Computed values

Within HSE06, monoclinic Sr2Sb2O2S3 (space group C2/m) is found to have an average volume per atom of 22.0 Å³ per atom.
Within AM05, trigonal ordered Sn0.25Ge0.625Si0.125 (space group P3m1) is found to have an average volume per atom of 25.7 Å³ per atom.
Within r²SCAN+SOC, tetragonal VPt (space group P4/mmm) is found to have an average volume per atom of 14.0 Å³ per atom. In experiments on it, the volume is 14.08 Å³/atom (diffraction).
Within PBEsol, tetragonal Cu2InBTe4 (space group I-4) is found to have an average volume per atom of 25.2 Å³ per atom.
Within PBEsol, monoclinic ordered PbS0.5Se0.5 (space group C2/m) (biaxially strained by -1% in the (001) plane) is found to have an average volume per atom of 26.7 Å³ per atom.
Na2SiSeO6 (space group R3) was studied in r²SCAN, where its average volume per atom equals 10.5 Å³ per atom.
orthorhombic Cs2Rb3AgO2Te (space group Pmm2) was studied in GAM, where its average volume per atom equals 39.1 Å³ per atom.
BaMg2InGa (space group I4mm) was studied in r²SCAN, where its average volume per atom equals 27.8 Å³ per atom.
Within SOGGA, tetragonal LiAg3Sr4As4 (space group I-42m) is found to have an average volume per atom of 23.2 Å³ per atom.
dhcp Pd (space group P63/mmc) (-0.8% strain applied along the [11-20] axis) was studied in HSE06, where its average volume per atom equals 15.1 Å³ per atom. In experiments on unstrained Pd (Fm-3m), the volume is 14.75 Å³/atom (diffraction).
Within MS2, tetragonal TiAuIn2 (space group P4/mmm) is found to have an average volume per atom of 18.7 Å³ per atom.
cubic ordered In0.25Ga0.75Sb (space group P-43m) was studied in r²SCAN, where its average volume per atom equals 30.4 Å³ per atom.
orthorhombic Au5Al (space group Cmmm) was studied in r²SCAN, where its average volume per atom equals 17.0 Å³ per atom.
3R-NbS2 (space group R3m) was studied in r²SCAN+D3(BJ)-ATM, where its average volume per atom equals 19.7 Å³ per atom.
Within BEEF-vdW, tetragonal GaO (space group I4/mmm) is found to have an average volume per atom of 14.4 Å³ per atom.
Hg4Zn2SeTe5 (space group Cm) was studied in SevenNet-l3i5 (machine-learned potential), where its average volume per atom equals 33.3 Å³ per atom.